r2SCAN predicts that CuAlCl₄ (cuprous tetrachloroaluminate) [#82] has a formation energy of -1.40 eV/atom.
r2SCAN predicts that C40 VSi2 [P6222] (+2% biaxial strain in the (11-20) plane, other dimensions held) has a density of states within about 0.2 eV of the Fermi level of 0.572 states/eV per atom, an energy relative to the unstrained cell of 15.27 meV/atom and a mean in-plane stress, positive in tension of 9.249 GPa.
r2SCAN gives ordered Hg₀.₂₅Zn₀.₇₅S₀.₂₅Te₀.₇₅ [#156] (biaxially strained by +0.8% in the (10-10) plane) (remark: doubtful: the gap is so narrow that the bands may be crossed or inverted) a calculated smallest direct gap of 0.030 eV.
HSE06+D3(BJ) gives Ca₂CdIBr₅ [#8] a mean electron effective mass of 0.35 m_e.
r2SCAN+D3(BJ) gives Ca₃MgO₄ [#65] ([001] axis strained uniaxially by -0.8%) an energy relative to the unstrained cell of 0.516 meV/atom and a uniaxial stress, positive in tension of -1.654 GPa.
r2SCAN+SOC predicts that Nb2TaTiSi2 [Immm] has a volume of 16.1 Å³/atom.
PBEsol predicts that Rb₂ZnCl₄ (rubidium zinc chloride) [#139] (constrained to the Rb₂CdCl₄ lattice) has a calculated band gap of 3.39 eV.
HSEsol predicts that PbTa₂O₆ (lead metatantalate) [#12] has a mean electron effective mass of 0.91 m_e.
PBEsol gives ZrRhAu2 [P4/mmm] a formation energy of -0.48 eV/atom.
optB86b-vdW gives A15 Fe [Pm-3n] (-1.2% biaxial strain in the (001) plane) a net magnetic moment of 2.22 μB/atom. Measurements on unstrained Fe (bcc, Im-3m) find a saturation moment per atom of 2.2 μB.
PBEsol predicts that ordered MgGa₁.₅Al₀.₅O₄ [#160] (biaxially strained by -2.25% in the (0001) plane) has an energy relative to the unstrained cell of 12.71 meV/atom and a mean in-plane stress, positive in tension of -9.198 GPa.
MACE-MPA-0 (machine-learned potential) predicts that Bi5SbWO12 [P1] has a volume of 15.8 Å³/atom.
r2SCAN predicts that RuPt2AgAl2 [P-4m2] has a phonon-limited resistivity at 300 K of 27.2 μΩ cm.
PBEsol predicts that AlAu₂Cu₉ [#164] has a longitudinal speed of sound in a polycrystal of 4.566 km/s, a transverse speed of sound in a polycrystal of 2.086 km/s and an elastic Debye temperature of 300.9 K.
PET-OMat-S (machine-learned potential) predicts that Ba₂V₃O₉ [#4] (uniaxial [001] strain of +2.25%, laterally clamped) has a lowest optical phonon at the zone centre (negative if imaginary) of 53.70 cm⁻¹.
GW (G0W0 from HSE06) gives Mg₂GeO₄ (magnesium orthogermanate) [#227] ([001] axis strained uniaxially by +1.5%) a calculated band gap of 6.62 eV. When Mg2GeO4 (spinel, Fd-3m) is measured, the optical gap is 5.1 eV (film, spectroscopic ellipsometry).
r2SCAN gives MgBeZn2Te4 [R3m] (-0.8% biaxial strain in the (10-10) plane) an energy relative to the unstrained cell of 1.035 meV/atom and a mean in-plane stress, positive in tension of -0.740 GPa.
r2SCAN predicts that Pb5SSe3Te [I4mm] (-0.75% uniaxial strain along [001]) has a volume of 30.2 Å³/atom.
r2SCAN predicts that Li₄AgAu₃Se₄ [#12] (constrained to the Li₄AgAu₃S₄ lattice) (remark: without LO-TO splitting) has a highest zone-center phonon frequency of 458 cm-1.
HSE06 predicts that ordered Mg₀.₂₅Zn₀.₂₅Hg₀.₅S [#121] (constrained to the MgCdHg₂S₄ lattice) has a calculated smallest direct gap of 1.660 eV.
LDA predicts that ordered Mg₀.₅Cd₀.₅SnP₂ [#82] has a calculated smallest direct gap of 0.888 eV.
B3LYP predicts that SrMg₂As₂ [#164] ([0001] axis strained uniaxially by +3%) has a calculated band gap of 2.58 eV.
EAM (force field) predicts that ZrGa2-type TiAl₂ has a volume of 17.1 Å³/atom. When it is measured, the volume is 16.09 Å³/atom (diffraction).
HSE06 gives ordered In₀.₂₅Ga₀.₂₅Al₀.₅N [#166] (under an applied pressure of 5 GPa) a calculated smallest direct gap of 3.982 eV.